{"formula": "B2PAs", "sg": "I-42d", "case": "(110) surface, 9.8 Å film", "xc": "TASK", "calculated bandgap [eV]": 0.92}
{"formula": "Co3Si", "sg": "I4/mcm", "case": "(101) surface, slab thickness = 4.0 Å", "experiment": "bulk Co3Si (phase not stated): band gap 0 eV (metallic, no gap)", "xc": "HSE06", "calculated bandgap [eV]": 0.00}
{"formula": "InGa4PAs4", "sg": "R3m", "case": "(11-20) surface, slab thickness = 4.0 Å", "xc": "HSE06", "calculated bandgap [eV]": 2.29}
{"formula": "CdAlBiTe", "sg": "Cm", "xc": "PBEsol", "calculated bandgap [eV]": 0.00}
{"formula": "Cu3ZnAl2", "sg": "Imma", "xc": "vdW-DF2", "calculated bandgap [eV]": 0.00}
{"formula": "CaRuSn", "sg": "P4/nmm", "case": "(100) surface, slab thickness = 13.5 Å", "xc": "HISS", "calculated bandgap [eV]": 0.00}
{"formula": "Ta2NbSbO10", "sg": "Pm", "xc": "PBE0", "calculated bandgap [eV]": 4.16}
{"formula": "Zr6PdIn", "sg": "I4/mmm", "case": "(100) surface, slab thickness = 8.8 Å", "xc": "HSE06", "calculated bandgap [eV]": 0.00}
{"formula": "Bi3SbGa2Te9", "sg": "Cm", "case": "two-dimensional structure, number of layers: 1", "xc": "rVV10", "calculated bandgap [eV]": 0.28}
{"formula": "Mg8In3", "sg": "C2/m", "case": "(100) surface, slab thickness = 4.8 Å", "xc": "LDA", "calculated bandgap [eV]": 0.00}
{"formula": "GdBiO3", "sg": "Cm", "experiment": "GdBiO3 (fluorite-type cubic, Fm-3m): band gap 2.25 eV (powder, UV-Vis diffuse reflectance)", "xc": "PBEsol", "calculated bandgap [eV]": 2.64}
{"formula": "YInSn", "sg": "P3m1", "case": "(11-20) surface, 4.6 Å film", "xc": "r2SCAN", "calculated bandgap [eV]": 0.00}